First-principles data

| Crystal | Symmetry | System | Method | Remark | Result | experiment |
|---|---|---|---|---|---|---|
| orthorhombic VNiZn | No. 44 | - | PBE | - | DOS at EF 0.884 states/eV per atom; Fermi velocity averaged over the Fermi surface 2.160 10⁵ m/s | - |
| trigonal TiTaNb₂N₄ | No. 156 | biaxial ε∥ = -3%, (0001) plane | r²SCAN+D3(BJ) | - | density of states within about 0.2 eV of the Fermi energy 0.218 states/eV per atom; energy difference ΔE with respect to the unstrained lattice 47.00 meV per atom; average in-plane stress (tensile positive) -25.87 GPa | - |
| tetragonal CdFeO₂ | No. 123 | - | r²SCAN+rVV10 | - | density of states within about 0.2 eV of the Fermi energy 0.338 states/eV per atom; Fermi velocity averaged over the Fermi surface 3.630 10⁵ m/s; spin polarization near EF -62.90 %; highest spin magnetic moment among all atomic sites 3.506 μB | - |
| monoclinic LaTaO₄ | No. 15 | - | PBE | - | G_Hill 50.23 GPa; VRH Young's modulus 131.9 GPa; Poisson's ratio (Hill) 0.313; polycrystalline P-wave velocity 4.952 km s⁻¹; S-wave velocity of the polycrystalline material 2.582 km s⁻¹ | - |
| BiSb | F-43m | - | WC | - | density of states within about 0.2 eV of the Fermi energy 0.502 states/eV per atom | - |
| ScNbGe2 | Amm2 | - | PET-OMat-S (machine-learned potential) | without LO-TO splitting | highest Γ-point phonon frequency 274 1/cm | - |
| rhombohedral ordered Sn₀.₁₂₅Si₀.₈₇₅ | No. 146 | under 4.5 GPa pressure | PET-OMat-S (machine-learned potential) | without LO-TO splitting | highest Γ-point phonon frequency 492 1/cm | - |
| Mo4S5Se3 | Pm | Pm order with 25% unlike pairs | LDA | - | computed direct gap Eg,dir 1.183 eV | - |
| rhombohedral ordered Sn₀.₁Ge₀.₁Si₀.₈ | No. 160 | biaxial ε∥ = +0.75%, (0001) plane | PBEsol | - | energy difference ΔE with respect to the unstrained lattice 1.249 meV per atom; average in-plane stress (tensile positive) 1.239 GPa | - |
| MnP-type FeP | - | - | r2SCAN | not the ground state | density of states within about 0.2 eV of the Fermi energy 0.271 states/eV per atom; spin polarization near EF -31.64 %; highest spin magnetic moment among all atomic sites 0.523 μB | ordered moment = 0.37 μB (MnP-type orthorhombic, helimagnetic, for Fe, neutron diffraction) |
| tetragonal HoPtBi | No. 131 | - | WC | doubtful: it includes the strain energy of another functional's geometry | total-energy difference E − E(ordered F4̄3m) 239.6 meV per atom | - |
| ZrTa5C6 | P-3m1 | -3% biaxial strain in the (0001) plane, other dimensions held | PET-OMat-S (machine-learned potential) | - | energy difference ΔE with respect to the unstrained lattice 48.39 meV per atom; average in-plane stress (tensile positive) -24.18 GPa | - |
| rock-salt TiN | Fm-3m | at 12 GPa | PBE | - | density of states within about 0.2 eV of the Fermi energy 0.385 states/eV per atom; Fermi velocity averaged over the Fermi surface 7.583 10⁵ m/s; intraband plasma frequency ωp (isotropic average) 8.132 eV; orientationally averaged ρλ figure of merit 5.817 10⁻¹⁶ Ω m² | TiN (Fm-3m) at ambient pressure: plasma energy = 7 eV |
| In2Al4NP5 | Cm | - | PET-OMat-S (machine-learned potential) | without LO-TO splitting | highest Γ-point phonon frequency 510 1/cm | - |
| monoclinic ordered Ge₀.₃₁₂₅Si₀.₆₈₇₅ | No. 6 | - | HSEsol | - | computed direct gap Eg,dir 0.871 eV | - |
| tetragonal Hf₃GeO₈ | No. 115 | under 12 GPa pressure | HSE03 | - | computed direct gap Eg,dir 2.458 eV | - |
| orthorhombic Ca₂ScNbO₆ | No. 25 | - | PBE | - | V/N 13.7 Å³ per atom | - |
| hexagonal Co₂Ge | - | under 2 GPa pressure | PBE | - | relative volume change -0.961 % | - |
| Ge2N2O | Imm2 | - | PBE+U | - | mh* (harmonic average over directions) 1.299 m₀ | - |
| tetragonal ordered CdS₀.₅Se₀.₅ | No. 123 | relaxed from a Pmm2 structure | PW91+SOC | doubtful | density of states within about 0.2 eV of the Fermi energy 0.104 states/eV per atom | - |
| Fe3NiB4 | Imm2 | - | SevenNet-l3i5 (machine-learned potential) | without LO-TO splitting | highest Γ-point phonon frequency 762 1/cm | - |
| monoclinic Mg₂YVO₆ | No. 9 | - | PBEsol0 | - | computed direct gap Eg,dir 4.351 eV | - |
| tetragonal Ba₂ZrTiO₆ | No. 123 | under 16 GPa pressure | PBE | - | average electron effective mass 0.58 m₀ | - |
| monoclinic ordered Sb₂Te₀.₇₅Se₂.₂₅ | No. 6 | uniaxial strain ε = +0.5% along [010] | PBE+D3(BJ) | - | longest Te–X distance (X = first-shell neighbor) 2.961 Å; mean strain normal to the load axis -0.160 % | - |
| tetragonal Al₂Pb | No. 139 | - | PBE | - | V/N 22.6 Å³ per atom | - |
| monoclinic W₂Mo₂SSe₇ | No. 8 | biaxial ε∥ = +0.75%, (100) plane | CHGNet 0.3.0+D3(BJ) (machine-learned potential) | - | energy difference ΔE with respect to the unstrained lattice 1.695 meV per atom; average in-plane stress (tensile positive) 1.742 GPa | - |
| tetragonal CsKMn₂F₆ | No. 123 | - | PBE+U | - | highest spin magnetic moment among all atomic sites 4.660 μB | - |
| cubic Laves phase TaCo₂ | - | - | PBE | doubtful: the average over energy may be far from the value at the Fermi level itself, and can even change the other way | density of states within about 0.2 eV of the Fermi energy 1.419 states/eV per atom; spin polarization near EF -22.36 % | - |
| δ′-NbN | P63/mmc | - | r2SCAN | - | density of states within about 0.2 eV of the Fermi energy 0.176 states/eV per atom; Fermi velocity averaged over the Fermi surface 4.536 10⁵ m/s | - |
| WMoCo6 | P-6m2 | at 10 GPa | PBE | - | density of states within about 0.2 eV of the Fermi energy 0.708 states/eV per atom; spin polarization near EF -11.21 %; highest spin magnetic moment among all atomic sites 0.356 μB | - |
| trigonal TiSiC₂ | No. 156 | - | MACE-MPA-0 (machine-learned potential) | without LO-TO splitting | highest Γ-point phonon frequency 759 1/cm | - |
| trigonal CdBeSSe | No. 156 | - | vdW-DF-cx | - | computed direct gap Eg,dir 1.036 eV | - |